Fe6Ga2C (space group P4/mmm)
functional: HSE
volume: 12 Å³ per atom

C5N4 (space group R3c), P = 2 GPa
functional: HSE06+D3
volume: 13 Å³ per atom

AuCu2 (space group C2/m)
functional: GGA-PBEsol
volume: 13 Å³ per atom

cubic lutetium dihydride
functional: WC
volume: 10 Å³ per atom
expt.: volume 10.62 Å³/atom (diffraction)

NiPbF6 (space group R-3)
functional: r²SCAN0
volume: 13 Å³ per atom
expt.: volume 13.71 Å³/atom (diffraction)

Al5P4As (space group I-4m2), at 2 GPa
functional: revTPSS
volume: 21 Å³ per atom

K4HgSb2 (space group R-3m)
functional: r²SCAN
volume: 45 Å³ per atom

CaNa2S2 (space group P-3m1)
functional: r²SCAN+D3(BJ)
volume: 22 Å³ per atom

ordered Mg0.5Hg0.5O (space group R-3m), P = 8 GPa
functional: AM05
volume: 13 Å³ per atom

BiSbSe2Te (space group P21/m), P = 3 GPa
functional: vdW-DF2
volume: 31 Å³ per atom

ordered Sn0.2Si0.8C (space group P3m1)
functional: r²SCAN
volume: 11 Å³ per atom

CaPdSn (space group P4/nmm)
functional: r²SCAN
volume: 24 Å³ per atom

SrCaAu2P2 (space group Imm2)
functional: CAM-B3LYP
volume: 22 Å³ per atom

BaPbWO6 (space group P312), P = 4 GPa
functional: GGA-PBEsol
volume: 15 Å³ per atom

BaScPdCd (space group R3m)
functional: GGA-PBEsol
volume: 28 Å³ per atom

HfTiGe2O8 (space group I-4)
functional: r²SCAN+D3(BJ)-ATM
volume: 10 Å³ per atom